compound, symmetry, case, functional, remark, result, measured
(010) monoclinic Ba5SnS6 surface, "C2/m, #12", 13.3 Å thick film, SCAN+rVV10, -, IP 3.22 eV, -
(010) orthorhombic MgCd2Hg2Te5 surface, "Imm2, #44", 9.2 Å thick film, hybrid DFT (HSE06), -, surface energy γ 0.21 J/m^2, -
diamond-cubic Ge, Fd-3m, -, DFT-PBEsol, -, electronic density of states near the Fermi level (within about 0.4 eV) 0.047 states/eV per atom; Hill-averaged shear modulus GH 47.26 GPa; VRH Young's modulus 115.2 GPa; C11 115.0 GPa; C12 44.97 GPa; C44 57.80 GPa, "shear modulus 54.8 GPa, Young's modulus 129 GPa, C11 128.5 GPa (300 K), C12 48.3 GPa (single crystal, 300 K), C44 66.8 GPa (single crystal, 298 K)"
Mo2AsS2, P21/m, "(010) surface, 7.9 Å film", DFT (r2SCAN), -, surface energy γ 1.23 J/m^2, -
(10-10) hexagonal Ti3Pd3Ge2Si surface, "P-62m, #189", 22.6 Å thick film, AM05, doubtful: it includes the strain energy of another functional's geometry, surface energy γ 2.25 J/m^2, -
rhombohedral ZrSHCl, "R3m, #160", "two-dimensional crystal, 1L", GLLB-SC, -, orientationally averaged effective hole mass (harmonic average) 0.628 m0, -
Al2Cu, -, "(010)-oriented film, approximately 8 Å thick, {110} in cubic notation", DFT (LDA), doubtful, electronic density of states near the Fermi level (within about 0.2 eV) 0.308 states/eV per atom, -
(110) orthorhombic Mo2RhNi surface, "Pmmm, #47", 6.6 Å thick film, r2SCAN+rVV10, -, electronic density of states near the Fermi level (within about 0.2 eV) 1.093 states/eV per atom, -
trigonal Mo2Ru3Ni, "P3m1, #156", -, HSE12s, -, electronic density of states near the Fermi level (within about 0.2 eV) 0.785 states/eV per atom, -
Mg2AgGaSe4, I-42m, "Pt substituting for Ag, 1 in 8", optB88-vdW, -, net μ_spin per cell 1 μ_B; maximum local spin moment 0.523 μ_B, -
trigonal YSc3Al2N6, "P-3m1, #164", "neutral N vacancy (next to 3 Al and 3 Y), 48-site supercell", BEEF-vdW, -, calculated largest energy gap near the Fermi level 0.396 eV; calculated occupied-unoccupied gap 0.000 eV, -
Hf2TiNi4Ge4, Immm, "neutral Ti-on-Ni antisite, 33-atom cell", DFT (r2SCAN), -, electronic density of states near the Fermi level (within about 0.4 eV) 0.513 states/eV per atom, -
Mg2Sc3Ag, P4/mmm, -, DFT-PBEsol, -, C33 67.06 GPa; C44 49.53 GPa; polycrystalline Poisson's ratio ν (Hill average) 0.293, -
hexagonal ZnSe, -, "Ta substituting for Zn, dopant: Ta, 4.17%", DFT-PBEsol, "doubtful: the moment doesn't fit the electron count, so bands are partly filled on this k-mesh", calculated largest energy gap near the Fermi level 1.363 eV; calculated occupied-unoccupied gap 0.000 eV, "undoped ZnSe (wurtzite, P63mc): band gap 2.8 eV (0 K, direct)"
NbRhCoGa, I-4m2, "Sn substituting for Ga, 12.5% Sn", AM05, -, electronic density of states near the Fermi level (within about 0.4 eV) 0.645 states/eV per atom, -
CsAu2P, Cmcm, "(010) surface, 21.6 Å film", rev-vdW-DF2, -, electron affinity χ 2.46 eV, -
(11-20) rhombohedral CaPtAl2 surface, "R3m, #160", 10.8 Å thick film, MS0, doubtful, electronic density of states near the Fermi level (within about 0.2 eV) 0.406 states/eV per atom, -
tetragonal BaInAuGe2, "I4mm, #107", "Sn substituting for Ge, 1/10 substitution", DFT (r2SCAN), -, substitutional energy -0.12 eV, -
6H-ZnS, -, -, hybrid DFT (HSE06), -, calculated largest energy gap near the Fermi level 3.313 eV; calculated occupied-unoccupied gap 3.313 eV, band gap 3.84 eV (6H)
(010) triclinic Ag7Cu2 surface, "P-1, #2", 9.6 Å thick film, hybrid DFT (HSE06), doubtful, electronic density of states near the Fermi level (within about 0.2 eV) 0.276 states/eV per atom, -
MgHg2ZnTe4, R3m, -, DFT (r2SCAN), -, unit-cell parameter a 4.553 Å; c 44.54 Å, -
orthorhombic BeSnPAs, "I212121, #24", "Nb substituting for Sn, 1/8 substitution", DFT (r2SCAN), -, calculated occupied-unoccupied gap 0.110 eV, -
tetragonal Ti2VGe2, "P4/mbm, #127", -, hybrid DFT (HSE06), -, electronic density of states near the Fermi level (within about 0.4 eV) 0.429 states/eV per atom, -
(001) tetragonal MnSi2 surface, "I4/mmm, #139", 3.7 Å thick film, DFT (r2SCAN), -, total magnetic moment per atom 1.14 Bohr magnetons per atom, -